DFT results

Task: estimate the EAM (force field) result for hexagonal CoAg<sub>3</sub> (P-6m2, hexagonal) (+1% biaxial strain in the (0001) plane).
Answer: cell volume per atom 16 Å^3/atom

Q: What does PET-OMAD-S (machine-learned potential) give for C2Si3 (Imm2)?
A: The cell volume per atom is 12 Å^3/atom.

Q: What does PBEsol give for SnPbSeTe (P4/mmm) (-1.5% uniaxial strain along [001])?
A: The cell volume per atom is 30 Å^3/atom.

Task: estimate the rev-vdW-DF2 result for hexagonal AlBN<sub>2</sub> (P-6m2, hexagonal).
Answer: cell volume per atom 13 Å^3/atom

Q: What does PBEsol give for monoclinic HfMo<sub>2</sub>Cr (P2/m, monoclinic)?
A: The cell volume per atom is 15 Å^3/atom.

Task: estimate the PBE result for orthorhombic VNiGe (Pnma, orthorhombic).
Answer: cell volume per atom 13 Å^3/atom

Q: What does PBEsol give for rhombohedral Ga<sub>2</sub>O<sub>3</sub> (R-3, rhombohedral) (+1.2% uniaxial strain along [0001])?
A: The cell volume per atom is 10 Å^3/atom.
When unstrained Ga2O3 (C2/m) is measured, the volume is 10.44 Å³/atom (273 K, diffraction).

Task: estimate the MACE-MPA-0 (machine-learned potential) result for hexagonal Ca<sub>2</sub>SbH (P-6m2, hexagonal) (at 6 GPa).
Answer: cell volume per atom 29 Å^3/atom

Q: What does PBEsol give for hexagonal InScO<sub>2</sub> (P6<sub>3</sub>/mmc, hexagonal)?
A: The cell volume per atom is 14 Å^3/atom.

Task: estimate the MACE-MPA-0 (machine-learned potential) result for Pt3NiGe2Si2 (Pm).
Answer: cell volume per atom 15 Å^3/atom

Q: What does PET-OMAD-S (machine-learned potential) give for W6Ag (Fmmm) (-0.8% biaxial strain in the (100) plane)?
A: The cell volume per atom is 16 Å^3/atom.

Task: estimate the PBE result for orthorhombic Pd<sub>2</sub>InSb (Pmma, orthorhombic) (-2% biaxial strain in the (010) plane).
Answer: cell volume per atom 21 Å^3/atom